## wurtzite Si0.5Ge0.5 [#186]
AM05 results
calculated band gap: 0.41 eV
measured: Si0.5Ge0.5 (alloy, amorphous): optical gap 1.45 eV (film, hydrogenated a-Si,Ge:H, about 50 at.% Ge, glow discharge, Tauc plot)

## TaCo2 [#227], in the unit cell of TaRu2
GGA-PBEsol results
magnetic moment per atom: 0.71 μB per atom

## In4Ga2NSb5 [#156]
PET-OMAD-S (machine-learned potential) results
arithmetic mean of the Voigt and Reuss shear moduli: 13.04 GPa
VRH Young's modulus: 35.85 GPa
C11: 57.78 GPa
C12: 44.74 GPa
C13: 32.43 GPa
C33: 98.15 GPa

## cubic ferroferric oxide
r²SCAN results
remark: doubtful: it includes the strain energy of another functional's geometry
enthalpy of formation: -1.67 eV per atom
measured: formation enthalpy -267.9 kcal/mol (α, 298 K)

## Ti2NO [#166]
GGA-PBEsol results
calculated band gap: 0.00 eV

## Mo4SSe7 [Pm], -2% uniaxial strain along [100]
r²SCAN+D3(BJ) results
calculated band gap: 0.99 eV

## Cd2InN [#63], in the unit cell of Zn2InN
GGA-PBE results
calculated band gap: 0.00 eV

## WMoN2 [P3m1], +1.8% shear strain between [11-20] and [1-100]
GGA-PBE results
N(E) within ~0.2 eV of E_F: 0.351 states/eV per atom
strain energy E_s: 2.211 meV per atom
σ_shear: 3.851 GPa

## zinc-blende aluminum phosphide, -1.2% isotropic strain within the (110) plane
LDA results
remark: without LO-TO splitting
top zone-centre optical mode: 450 1/cm
measured: unstrained AlP (sphalerite, F-43m): zone-centre TO phonon 439 cm⁻¹ (298 K)

## TiTa2NbCo8 [#160]
GGA-PBEsol results
N(E) within ~0.4 eV of E_F: 1.411 states/eV per atom
spin polarisation of the electronic states near the Fermi level: -6.03 %
maximum site-projected spin moment: 0.221 μ_B

## Co2Ni [#164]
vdW-DF-C09 results
remark: doubtful: it includes the strain energy of another functional's geometry
enthalpy of formation: 0.00 eV per atom

## Co2CuIn [P3m1]
GGA-PBE results
enthalpy of formation: 0.37 eV per atom

## FePd3 [P4/mmm]
GGA-PBEsol results
remark: not the ground state
isotropic aggregate V_P: 5.190 km s⁻¹
polycrystalline transverse sound velocity: 2.633 km s⁻¹
elastic Debye temperature θ_D: 365.4 K

## Zr3NbTi4Si8 [#25], -0.8% isotropic strain within the (001) plane
GGA-PBE results
V/N: 16.0 Å3/atom

## Hf4CN3 [#47]
SevenNet-l3i5 (machine-learned potential) results
V/N: 11.9 Å3/atom

## In2PAs [P-4m2], +3% shear strain between [110] and [001]
GGA-PBEsol results
calculated band gap: 0.00 eV

## β-magnesium chloride [#164], +0.5% isotropic strain within the (0001) plane
PET-OMat-S+D3(BJ) (machine-learned potential) results
V/N: 22.1 Å3/atom
measured: unstrained MgCl2 (P-3m1): volume 22.68 Å³/atom (diffraction)

## ordered Ni2Ge0.25Si0.75 [#6], -2.4% strain applied along the [001] axis
PET-OMAD-S (machine-learned potential) results
strain energy E_s: 4.773 meV per atom
uniaxial normal stress (compression negative): -5.942 GPa

## Mn2Ag4GaSi [#166]
LDA results
N(E) within ~0.2 eV of E_F: 0.341 states/eV per atom
spin polarisation of the electronic states near the Fermi level: -14.39 %
maximum site-projected spin moment: 3.995 μ_B

## scandium oxysulfide (Sc2O2S) [#194], +1% strain applied along the [1-100] axis
HSEsol results
calculated direct gap E_g,dir: 3.678 eV

## RuAl2 [#70], +2% strain applied along the [100] axis
GGA-PBEsol results
remark: without LO-TO splitting
top zone-centre optical mode: 461 1/cm

## Mo3GeSi5 [Cm]
PET-OMat-S (machine-learned potential) results
arithmetic mean of the Voigt and Reuss shear moduli: 154.8 GPa
VRH Young's modulus: 366.6 GPa
ν (Hill average): 0.184
isotropic aggregate V_P: 7.742 km s⁻¹
polycrystalline transverse sound velocity: 4.816 km s⁻¹
elastic Debye temperature θ_D: 658.0 K

## ZrSi5N8 [#82]
PBE0@PBE results
calculated direct gap E_g,dir: 5.493 eV

## Li5CoOF5 [#65]
PBE+U results
V/N: 8.8 Å3/atom